Computed values

BiSbSe3, sheet, +1.2% biaxial strain in its plane
functional: DFT (PBEsol)
average distance from each atom to its closest neighbor: 2.837 angstrom
vertical height h between the lowest and highest atoms: 6.857 angstrom
smallest first-neighbour distance of bismuth: 2.858 angstrom
maximum first-shell bond length around bismuth: 3.036 angstrom

CoNi [#123], under biaxial strain of +1.5% in the (001) plane
functional: DFT (PBEsol)
net magnetic moment μ: 1.11 μB per atom
observed: unstrained Co0.5Ni0.5 (alloy, fcc, Fm-3m): saturation moment per atom 1.173 μB (298 K)

ZrTiSi4 [Amm2], -0.5% biaxial strain in the (001) plane
functional: DFT (PBEsol)
D(E) averaged from about 0.2 eV below to about 0.2 eV above E_F: 0.233 states/eV per atom

YTaAg₂Cu₈ [#160]
functional: SevenNet-l3i5 (machine-learned potential)
arithmetic mean of the Voigt and Reuss shear moduli: 36.77 GPa
VRH-averaged elastic modulus E: 100.8 GPa
C11: 188.1 GPa
C12: 109.6 GPa
C13: 99.26 GPa
C33: 185.2 GPa

CdZnSe₂ [#186], under biaxial strain of +3% in the (0001) plane
functional: DFT (PBEsol)
electron effective mass: 0.07 m₀

Ru₄Co [#166], under biaxial strain of +1.2% in the (0001) plane
functional: PET-OMat-S (machine-learned potential)
strain energy: 6.813 meV per atom
direction-averaged in-plane stress σ_ip (positive for tension): 6.666 GPa

Cd₃Zn₃S₅Se [#8], under biaxial strain of +0.5% in the (001) plane
functional: optB88-vdW
electron effective mass: 0.14 m₀

Si₃Ge₂Sn [#44], under biaxial strain of +2.4% in the (001) plane
functional: GFN1-xTB (tight binding)
volume: 24.8 Å3/atom

tetragonal GeO₂
functional: DFT (PBEsol)
C33: 535.8 GPa
C44: 141.8 GPa
Poisson's ratio (Voigt–Reuss–Hill average): 0.258
longitudinal wave velocity of the polycrystalline aggregate: 8.124 km s⁻¹
transverse wave speed c_T in a polycrystalline solid: 4.638 km s⁻¹
elastic-constant Debye temperature T_D: 726.4 K
observed: C33 599.4 GPa (single crystal, ultrasonics), C44 161.5 GPa (rutile structure, 298 K), Poisson's ratio 0.26 (tetragonal), longitudinal speed of sound 8.56 km/s (rutile, 298 K), transverse speed of sound 4.902 km/s (rutile, 293 K, Hill average of single-crystal elastic constants, ultrasonic pulse), Debye temperature 773.3 K (rutile, 293 K, from elastic constants, Hill average of single-crystal elastic constants, ultrasonic pulse)

Al₅InN₆ [#157]
functional: DFT (PBE)
min. optical phonon freq. at Γ (imag. as negative): 168.2 cm-1

Cs3RbClI3 [R-3m]
functional: DFT (PBEsol)
calculated smallest valence-to-conduction band gap at the same k-point: 3.682 eV

KBiCl4, sheet
functional: DFT (PBEsol)
calculated bandgap: 2.69 eV

LaPb₂NbO₆ [#25]
functional: SevenNet-l3i5 (machine-learned potential)
remark: without LO-TO splitting
maximum zone-center phonon frequency (no LO-TO splitting): 832 cm-1

Ta₂NbN₃ [#187]
functional: DFT (PBE)
remark: doubtful: it includes the strain energy of another functional's geometry
energy per atom referenced to the Imm2-ordered phase with 50% unlike pairs: 0.654 meV per atom

InAlO₃ [#221]
functional: DFT (PBE)
longitudinal wave velocity of the polycrystalline aggregate: 6.849 km s⁻¹
transverse wave speed c_T in a polycrystalline solid: 3.645 km s⁻¹
elastic-constant Debye temperature T_D: 557.8 K

Au₂PbBi₂ [#63], using the Au₂PbSb₂ cell parameters
functional: r2SCAN+SOC
D(E) averaged from about 0.2 eV below to about 0.2 eV above E_F: 0.483 states/eV per atom